Calculated properties

When orthorhombic In$_{3}$B$_{5}$C in Amm2, orthorhombic is calculated with revPBE, the DOS near E$_{F}$ (about ±0.2 eV) is 0.218 states/eV per atom. When a 2D form of ZrSSe (using the TiSSe cell parameters) is calculated with optB88-vdW (remark: doubtful), the work function Φ is 5.6 eV. We ran rev-vdW-DF2 on WMo3S6Te2 in Imm2 (+1.5% biaxial strain in the (010) plane) and found that its average volume per atom is 21 Å^3/atom. We ran PBE on GaAl2AsSb2 in P3m1 and found that its C$_{13}$ is 26.39 GPa, its C$_{33}$ is 108.8 GPa, its C$_{44}$ is 28.07 GPa, its ν (Hill average) is 0.250, its hardness (Vickers, empirical estimate) is 4.823 GPa and its speed of sound (longitudinal, polycrystalline) is 4.666 km/s. We ran PBEsol on Ba2LaAg5S6 in C2/m and found that its average volume per atom is 23 Å^3/atom. In experiments on Ba2LaAg5S6 (C2/m), the volume is 23.47 Å³/atom (diffraction). When Hf4CO3 in Pmmm is calculated with MACE-MPA-0 (machine-learned potential), the softest optical mode frequency at q = 0 (negative if unstable) is -103.5 1/cm. When hexagonal VNb$_{5}$N$_{6}$ in P$\bar{6}$m2, hexagonal ((11$\bar{2}$0) biaxial strain, ε = +1%) is calculated with PBE, the length of lattice vector a is 2.975 angstrom, the cell parameter along the c axis is 16.64 angstrom, the calculated density is 7.874 g/cm³, the average nearest-neighbor distance is 2.190 angstrom, the shortest V nearest-neighbour distance is 2.130 angstrom and the distance from vanadium to the furthest atom in its first coordination sphere is 2.152 angstrom. When rock-salt LaTe in Fm-3m is calculated with LDA, the bulk modulus B is 67 GPa. Experimentally, LaTe (Fm-3m) has a bulk modulus of 60.6 GPa. We ran rSCAN on cubic zirconium dodecaboride in Fm$\bar{3}$m, cubic and found that its DOS near E$_{F}$ (about ±0.4 eV) is 0.095 states/eV per atom. We ran PET-OMAD-S (machine-learned potential) on zinc-blende silver iodide ((001) biaxial strain, ε = +1.5%) and found that its E$_{strain}$ is 0.673 meV/atom and its mean in-plane normal stress in the tension-positive convention is 0.218 GPa. We ran BLYP on tetragonal Ca$_{2}$CuNiO$_{6}$ in P4/mmm, tetragonal and found that its magnetic moment is 0.1 Bohr magnetons per atom. We ran revPBE on a sheet of P (-0.8% biaxial strain in its plane) and found that its softest optical mode frequency at q = 0 (negative if unstable) is 141.9 1/cm. When orthorhombic In$_{5}$Al$_{2}$PAs$_{6}$ in Imm2, orthorhombic ((001) biaxial strain, ε = -1.5%) is calculated with PBEsol (remark: doubtful: the gap is so narrow that the bands may be inverted), the effective mass of electrons is 0.03 mₑ. When monoclinic In$_{2}$AlP$_{2}$As in Cm, monoclinic (uniaxial [010] strain of -1%) is calculated with LDA, the E$_{strain}$ is 0.736 meV/atom and the uniaxial stress (+ tensile, − compressive) is -0.987 GPa. We ran rigid-ion Morse (force field) on BaSrTi2O6 in Cm (-3% biaxial strain in the (001) plane) (remark: doubtful) and found that its average volume per atom is 12 Å^3/atom. When rutile-type iron(II) fluoride ([110]–[001] shear strain: +3.38%) is calculated with PBEsol, the magnetic moment is 0.0 Bohr magnetons per atom. In experiments on FeF2 (amorphous), the saturation moment per atom is 1.3 μB (film, approximate; saturated at high field, below 21 K, magnetization). When tetragonal cesium azide in P4/mmm, tetragonal is calculated with LDA, the average ε$_{∞}$ is 2.735, the static refractive index n(0) averaged over directions is 1.654, the n$_{e}$ − n$_{o}$ is 0.403 and the softest optical mode frequency at q = 0 (negative if unstable) is 117.3 1/cm. When In3Ga2P3As2 in R3m (at 3 GPa) is calculated with SevenNet-0 (machine-learned potential) (remark: without LO-TO splitting), the highest-frequency Γ mode without LO–TO splitting is 339 1/cm. When Y4P2O3 in P-6m2 is calculated with LDA, the average volume per atom is 17 Å^3/atom. When ScInSiGeO7 in P1 (+2.4% biaxial strain in the (001) plane) is calculated with r²SCAN+D3(BJ)-ATM, the harmonic mean of the directional hole effective masses is 2.263 mₑ. We ran RPBE on orthorhombic MnFeNi$_{2}$ in Pmmm, orthorhombic and found that its magnetic moment is 1.9 Bohr magnetons per atom. We ran HSE06@PBE on a 2D form of indium monosulfide and found that its CBM depth below vacuum is 4.2 eV. When Si2N2O in Cmc21 (-2.4% biaxial strain in the (010) plane) is calculated with HSE06@PBE, the calculated bandgap is 6.9 eV. We ran rSCAN on Ta3Mn3Al2 in R3m and found that its calculated bandgap is 0.0 eV.